First-principles data

According to DFT-PBEsol, Mg3 S2 Te2 Zn1 [Pmm2, No. 25] (remark: without LO-TO splitting) has a highest Γ-point phonon frequency of 342 cm^-1. At the HISS level, In2BNP2 [Cm] (-2.25% uniaxial strain along [001]) shows an average volume per atom of 17 Å^3/atom. In experiments on unstrained GaN (P63mc), the volume is 11.52 Å³/atom (diffraction). According to MS2, rock-salt GaN [Fm-3m] (-3% biaxial strain in the (111) plane) has an average volume per atom of 9 Å^3/atom. At the DFT-PBEsol level, O6 S1 Sn1 Sr1 [P312, No. 149] shows a bulk modulus K of 112 GPa. According to DFT-r2SCAN, In2GaAl2N5 [R3m] (+1% uniaxial strain along [1-100]) (remark: without LO-TO splitting) has a highest Γ-point phonon frequency of 833 cm^-1. At the DFT-PBEsol level, F2 Fe1 O2 Sr2 [I4/mmm, No. 139] ([110] axis strained uniaxially by -3.6%) (remark: doubtful) shows a lowest ω_opt(Γ) (< 0 if imaginary) of 120.6 cm^-1. At the DFT-r2SCAN level, PtZnF₆ (platinum zinc fluoride) [R-3, No. 148] shows a calculated lowest direct bandgap of 2.705 eV. At the DFT-r2SCAN level, ScCuSi (scandium copper silicide) [P6₃/mmc, No. 194] ((0001)-plane biaxial strain: +1.6%) shows a lattice strain perpendicular to the (0001) planes of -1.811 %. At the DFT-PBEsol level, lithium zinc bromide (Li₂ZnBr₄) [P-42m, No. 111] shows a second-order elastic constant C13 of 13.77 GPa, a second-order elastic constant C33 of 21.06 GPa, a second-order elastic constant C44 of 9.78 GPa, a VRH Poisson's ratio of 0.319, a polycrystalline P-wave velocity of 2.511 km s⁻¹ and a transverse elastic wave velocity in the polycrystal of 1.294 km s⁻¹. According to DFT-PBEsol, intermetallic AuInPd₂ [P4mm, No. 99] has a lowest ω_opt(Γ) (< 0 if imaginary) of 94.14 cm^-1. According to MACE-MPA-0 (machine-learned potential), Ba5 Bi2 O1 S1 [P4/mmm, No. 123] has a lowest ω_opt(Γ) (< 0 if imaginary) of -100.2 cm^-1. When GeS0.25Se0.75 (alloy, Pnma) is measured, the band gap is 1.27 eV (nanostructure, diffuse reflectance). At the r2SCANh level, Ge4 S1 Se3 [Cm, No. 8] shows a calculated band-gap energy of 1.6 eV.